{"compound": "C2H4S2", "space_group": "#33", "system": "under 4.5 GPa", "method": "rVV10", "average volume per atom [Å³/atom]": 10.8}
{"compound": "In3GaAs3Sb", "space_group": "Amm2", "method": "PBEsol", "softest optical mode frequency at q = 0 (negative if unstable) [1/cm]": 39.80}
{"compound": "Ba2O10P2U", "space_group": "#12", "system": "(100) plane strained biaxially by +2.25%, remaining dimensions unchanged", "method": "DD-PBE0", "computed minimum direct energy gap [eV]": 6.287}
{"compound": "GeSn3O8", "space_group": "P2/m", "method": "GLLB-SC", "conduction-band effective mass [m_0]": 0.25}
{"compound": "ordered AlP0.75Sb0.25", "space_group": "#115", "method": "r2SCAN", "conduction-band effective mass [m_0]": 0.29}
{"compound": "As6Nb5Ta", "space_group": "#38", "method": "r2SCAN", "DOS within ~0.4 eV of EF [states/eV per atom]": 0.242}
{"compound": "BCuGeS4", "space_group": "#82", "experiment": "BCuGeS4 (tetragonal): density 3.07 g/cm³ (calculated from lattice parameters, X-ray)", "method": "PBEsol", "mass density [g/cm³]": 3.728, "mean nearest-neighbour (NN) spacing [angstrom]": 2.019, "unit-cell edge length a [angstrom]": 5.192, "cell parameter along the c axis [angstrom]": 9.097, "average of the 4 shortest interatomic distances from the Cu site [angstrom]": 2.256}
{"compound": "Ag12In3Ni", "space_group": "#123", "system": "uniaxial strain ∥ [001]: -2.4%", "method": "SOGGA11", "DOS within ~0.4 eV of EF [states/eV per atom]": 0.391}
{"compound": "AgHg2InS4", "space_group": "#8", "method": "PET-MAD-S 1.6 (machine-learned potential)", "softest optical mode frequency at q = 0 (negative if unstable) [1/cm]": 15.05}
{"compound": "Hf2MnPt9", "space_group": "P4/mmm", "system": "spins ferromagnetic", "method": "HSE06", "computed band-gap energy [eV]": 0.00}
{"compound": "corundum-type Mg4O9Ta2", "system": "(11-20) biaxial strain, ε = +2%", "experiment": "unstrained Mg4O9Ta2 (P-3c1): volume 10.82 Å³/atom (diffraction)", "method": "PBEsol", "average volume per atom [Å³/atom]": 11.0}
{"compound": "O2Sr", "space_group": "#139", "method": "HSE06", "computed minimum direct energy gap [eV]": 4.590}
{"compound": "CuGaMn2", "space_group": "#216", "method": "PBEsol+DMFT", "highest long-lived on-site d-electron moment in the paramagnetic (PM) phase [μ_B]": 2.849, "maximum short-time (τ = 0) d-shell moment [μ_B]": 3.185}
{"compound": "SnYZn", "space_group": "#194", "system": "(0001) biaxial strain, ε = -0.5%", "method": "r2SCAN+D3(BJ)", "average volume per atom [Å³/atom]": 22.0}
{"compound": "BiMgPSr2", "space_group": "#123", "method": "TM", "average volume per atom [Å³/atom]": 32.1}
{"compound": "La2NbO8Ta", "space_group": "#30", "system": "under 12 GPa", "method": "PBEsol", "average volume per atom [Å³/atom]": 13.2}